Simulation summary

Experimentally, GaSe (phase not stated) has an electron affinity of 3.35 eV. PBEsol+D3(BJ) predicts that an atomically thin sheet of γ-GaSe (R3m) (1L) has a conduction band minimum below the vacuum level of 3.57 eV. PET-OMat-S+D3(BJ) (machine-learned potential) gives W2Se3S (Cm) an atomic volume of 19.4 Å3/atom. r²SCAN predicts that Tl substituting for Mg in K2MgZnF6 (Fm-3m) (14.3% Tl) has a total spin magnetic moment of the cell of 1 Bohr magnetons and a maximum spin magnetic moment on a single atom of 0.195 Bohr magnetons. GGA-PBE predicts that monoclinic indium gallium arsenide In5GaAs6(010) surface (Cm) (13.0-Å-thick slab) has a conduction band minimum below the vacuum level of 4.34 eV. r2SCAN+D3(BJ) predicts that an atomically thin sheet of 24H-CdI2 (1L) has a directional harmonic mean hole mass ⟨1/m_h*⟩⁻¹ of 0.762 m_0. PET-OMat-S (machine-learned potential) gives hexagonal niobium molybdenum nitride NbMoN2(11-20) surface (P-6m2) (8.8-Å-thick slab) a surface energy per unit area of 1.45 J/m2. Experiment gives GeSe (Pnma) an electron affinity of 4.27 eV (ionisation energy less the band gap). DFT-LDA gives an atomically thin sheet of α-GeSe (Pnma) (2-layer slab) a conduction band minimum below the vacuum level of 4.03 eV. r²SCAN predicts that a neutral Al_Cu center in tetragonal intermetallic W2CuAl5 (P4/mmm) (32-atom supercell) has an avg. 1NN radial relaxation around the defect (+ outward, − inward) of 0.022 angstrom and a largest host-atom relaxation distance of 0.062 angstrom.